Calculated properties

Crystal, Space group, System, Functional, Result, measured
PdH, P63/mmc, element: H, "PBEsol, harmonic", lowest optical phonon at Γ (negative if imaginary) by PBEsol -245 cm⁻¹; highest phonon at Γ without the LO shift by PBEsol 862 cm⁻¹; lowest phonon among the waves that double the cell (negative if imaginary) by PBEsol -161 cm⁻¹; top of the phonon spectrum by PBEsol 862 cm⁻¹, -
Cd3Li5, "P63/mcm, No. 193", -, r²SCAN+rVV10, calculated band gap 0.00 eV, -
ZnSO4, Pnma, -, r²SCAN, "electronic permittivity 2.86; lowest optical vibration at Γ -44 cm⁻¹; highest vibration at Γ, with the longitudinal shift 1249 cm⁻¹", -
LuNa3F6, "P21/m, No. 11", -, r²SCAN, density 4.78 g/cm³; energy above competing phases 28 meV/atom; cohesive energy 4.81 eV/atom, -
CdGe(PO4)2, C2/m, -, Boltzmann equation in r²SCAN, "share of the lattice thermal conductivity that is tunnelling between modes at 300 K by the Boltzmann equation in r2SCAN 9 %; mean lattice thermal conductivity in r2SCAN at 300 K 4.01 W/(m K); ratio of the best direction's lattice thermal conductivity to the worst's at 300 K by the Boltzmann equation in r2SCAN 2.98; lattice thermal conductivity in its worst direction at 300 K by the Boltzmann equation in r2SCAN 2.02 W/(m K); mean width of the phonons, as a share of their frequency, at 300 K by the Boltzmann equation in r2SCAN 2.3 %", -
perovskite KMgF3, Pm-3m, -, HSE, "electronic permittivity 1.98; lowest optical vibration at Γ 149 cm⁻¹; highest vibration at Γ, with the longitudinal shift 545 cm⁻¹", "electronic permittivity 1.85 (single crystal, infrared reflectivity at room temperature)"
ThTe, Pm-3m, -, "linear response in PBEsol, with spin-orbit coupling", "electron-phonon coupling λ, with spin-orbit coupling 0.11", -
Zr6CO2, "P-31m, No. 162", -, r²SCAN, density 6.71 g/cm³; energy above competing phases 71 meV/atom; cohesive energy 6.79 eV/atom; states at Fermi level 0.82 per eV per atom, -